First-principles data

DFT-HSE06 predicts that Mg2Ge2SbP3 (C2) has a theoretical E_gap of 1.62 eV. HSEsol predicts that In2Te2S (Imm2) has a theoretical E_gap of 1.82 eV. HSE06+D3 predicts that TaSe7F48 (R-3) has a theoretical E_gap of 0.99 eV. DD-RSH-CAM with spin-orbit coupling predicts that AsTeS2 (P1) has a theoretical E_gap of 2.21 eV. DFT-r2SCAN gives Al10Ge2O19 (Cmc21) a theoretical E_gap of 3.02 eV. DD-r2SCANH with spin-orbit coupling predicts that Mg5Te4S (I-4) has a theoretical E_gap of 3.87 eV. DFT-HSE06 predicts that alpha-gallium(III) arsenate has a theoretical E_gap of 5.44 eV. DFT-HSE06 predicts that BaAlBO4 (P21/c) has a theoretical E_gap of 5.68 eV. DFT-HSE06 predicts that α-Al2O3 (R-3c) has a theoretical E_gap of 7.83 eV. As measured, it has a band gap of 9.0 eV. DFT-HSE06 gives Cs3KEu4Mo8O32 (F222) a theoretical E_gap of 3.12 eV. G0W0 with spin-orbit coupling gives Na2AuSb (Cmcm) a theoretical E_gap of 0.74 eV. DFT-r2SCAN gives Ni3Bi2S2 (C2/m) a theoretical E_gap of 0.00 eV. As measured, Ni3Bi2S2 (C2/m) has a band gap of 0 eV (a metal, no gap).